{"compound": "Zn3ScY2", "space_group": "P4/mmm", "method": "HSE", "computed band-gap energy [eV]": 0.00}
{"compound": "SrPdAg4", "space_group": "P-6m2", "system": "on the lattice of SrPdCu4", "method": "HSE12s", "computed band-gap energy [eV]": 0.00}
{"compound": "CaTiF6", "space_group": "Fm-3m", "method": "r2SCAN+D3(BJ)", "computed band-gap energy [eV]": 5.41}
{"compound": "Sr3MgN", "space_group": "Pm-3m", "method": "HSE", "minimum optical phonon frequency ω_min at the Γ point (imaginary modes negative) [cm^-1]": 93.03}
{"compound": "Cu2CdGeS2Se2", "space_group": "Fmm2", "system": "-2.4% biaxial strain in the (001) plane", "method": "r²SCAN", "atomic volume [Å3/atom]": 21.0}
{"compound": "NbTiLa2Ge2", "space_group": "P-4m2", "system": "-1% biaxial strain in the (001) plane", "method": "HISS", "computed band-gap energy [eV]": 0.00}
{"compound": "BaSiN2", "space_group": "I-42d", "system": "+2.4% biaxial strain in the (110) plane", "observed": "unstrained BaSiN2 (Cmce): volume = 15.09 Å³/atom (150 K, diffraction)", "method": "SOGGA11", "atomic volume [Å3/atom]": 14.4}
{"compound": "Zn3AuSr", "space_group": "I4mm", "method": "r²SCAN", "bulk resistivity × MFP, c direction [10⁻¹⁶ Ω m²]": 19.22}
{"compound": "InAl2P3", "space_group": "I-4m2", "system": "-1% biaxial strain in the (001) plane", "method": "MS-B86bl", "computed band-gap energy [eV]": 1.79}
{"compound": "TcKRb2O4", "space_group": "I-4", "system": "at 2.5 GPa", "method": "GGA-PBEsol", "minimum optical phonon frequency ω_min at the Γ point (imaginary modes negative) [cm^-1]": 66.44}
{"compound": "AlGa5N6", "space_group": "Pmm2", "method": "r²SCAN", "computed minimum direct band gap [eV]": 2.492}
{"compound": "Cd3Pb2SSe4", "space_group": "Imm2", "method": "optB86b-vdW", "reciprocal of the direction-averaged inverse hole effective mass [m_0]": 0.365}